| formula | space group | system | functional | remark | result | measured |
|---|---|---|---|---|---|---|
| Zr2Co2Ag | No. 127 | - | GGA-PBEsol | - | volume 15.8 Å³/atom | - |
| NbMoAl6 | P4/mmm | -3% uniaxial strain along [001] | GGA-PBEsol | - | volume 15.0 Å³/atom | - |
| Cd4ZnS4Se | R3m | - | GGA-PBEsol | - | volume 24.3 Å³/atom | - |
| Hg2Cd2SeTe3 | No. 156 | - | GGA-PBEsol | - | shear modulus (Hill average) 13.33 GPa; Young's modulus (Hill average) 36.24 GPa; elastic constant C11 61.48 GPa; elastic constant C12 36.36 GPa; elastic constant C13 29.30 GPa; elastic constant C33 72.98 GPa | - |
| YGa3Al2N6 | No. 21 | - | mBJ | - | mean electron effective mass 0.31 m_e | - |
| TaMnGa | I4mm | - | MACE-MPA-0 (machine-learned potential) | doubtful: it relaxed to a cell whose proportions differ from the given one's by over 8%; without LO-TO splitting | highest zone-center phonon frequency 180 cm-1 | - |
| MgPb4SSe4 | No. 87 | at 3 GPa | r²SCAN | - | mean electron effective mass 0.22 m_e | - |
| Ni2Ti3Cu3Al2 | No. 6 | - | r²SCAN | - | density of states within about 0.2 eV of the Fermi level 0.750 states/eV per atom; spin polarisation near the Fermi level 6.64 %; largest spin moment on one atom 0.647 μB | - |
| SrCrF6 | No. 166 | - | LDA | - | volume 11.5 Å³/atom | volume 12.52 Å³/atom (diffraction) |
| Li4Zn3 | No. 191 | - | SCAN | doubtful: it includes the strain energy of another functional's geometry | formation energy -0.20 eV/atom | - |
| RbTlCu2H4 | No. 216 | - | r²SCAN | - | volume 14.1 Å³/atom | - |
| TiCoSi | Pnma | - | vdW-DF3-opt2 | - | calculated band gap 0.00 eV | - |
| ZrFeZn5 | No. 123 | - | GGA-PBEsol | - | volume 15.6 Å³/atom | - |
| Ag2Cu2Al | No. 44 | -2% uniaxial strain along [100] | GGA-PBEsol | doubtful | energy relative to the unstrained cell 0.739 meV/atom | - |
| Pb2SnS2Te | No. 164 | - | PET-OMAD-S (machine-learned potential) | - | formation energy -0.44 eV/atom | - |
| Cs2MgSnP2 | P-4m2 | - | HLE17 | - | calculated band gap 0.00 eV | - |
| AsNS2F6 | No. 12 | - | vdW-DF3-opt1 | - | volume 15.2 Å³/atom | - |
| Ba3PbSn2O9 | No. 164 | - | optPBE-vdW | - | density of states within about 0.4 eV of the Fermi level 0.318 states/eV per atom | - |
| HfZr2Pt4Bi4 | No. 40 | - | r²SCAN | - | formation energy -0.76 eV/atom | - |
| ZrPt2Cu | I4/mmm | - | MS0 | - | density of states within about 0.2 eV of the Fermi level 0.376 states/eV per atom; mean Fermi velocity 5.877 10⁵ m/s | - |
| LiMgCoPb | No. 216 | - | AM05 | - | density of states within about 0.2 eV of the Fermi level 0.706 states/eV per atom; mean Fermi velocity 4.481 10⁵ m/s; spin polarisation near the Fermi level -10.81 % | - |
| SrCaCoMoO6 | No. 84 | - | GGA-PBEsol | - | formation energy -2.31 eV/atom | - |
| CuAlS2 | No. 160 | - | optB88-vdW | - | volume 18.9 Å³/atom | CuAlS2 (I-42d): volume 18.57 Å³/atom (diffraction) |
| Pt4Si5 | No. 139 | - | MACE-MPA-0 (machine-learned potential) | doubtful: it relaxed to a cell whose proportions differ from the given one's by over 8% | elastic constant C11 222.0 GPa; elastic constant C12 187.3 GPa; elastic constant C13 123.6 GPa; elastic constant C33 109.0 GPa; elastic constant C44 -114.8 GPa | - |
| Pb7S5Se2 | R-3m | - | GGA-PBEsol | - | volume 26.4 Å³/atom | - |
| LaGdBiO2 | No. 123 | - | MACE-MPA-0 (machine-learned potential) | - | bulk modulus 59 GPa | - |
| PdSi | No. 12 | on the lattice of NiSi | GGA-PBEsol | - | elastic Debye temperature 421.7 K | - |
| AlBNP | No. 12 | on the lattice of GaBNP | HSE06 | - | calculated band gap 2.10 eV | - |
| USb | No. 194 | started as wurtzite | r²SCAN | doubtful | shear modulus (Hill average) 7.09 GPa; Young's modulus (Hill average) 19.31 GPa; Poisson's ratio (Hill average) 0.362 | - |
| chalcopyrite CdGeP2 | - | +2.4% biaxial strain in the (110) plane, other dimensions held | GGA-PBEsol | - | median energy of the optical transitions 3.220 eV; energy relative to the unstrained cell 12.93 meV/atom; mean in-plane stress, positive in tension 3.795 GPa | - |
| CsInBiH | No. 156 | +2% biaxial strain in the (0001) plane | MACE-MPA-0 (machine-learned potential) | - | energy relative to the unstrained cell 3.307 meV/atom; mean in-plane stress, positive in tension 0.760 GPa | - |
| Ag2CdGeS3Te | No. 6 | - | r²SCAN | - | calculated band gap 0.41 eV | - |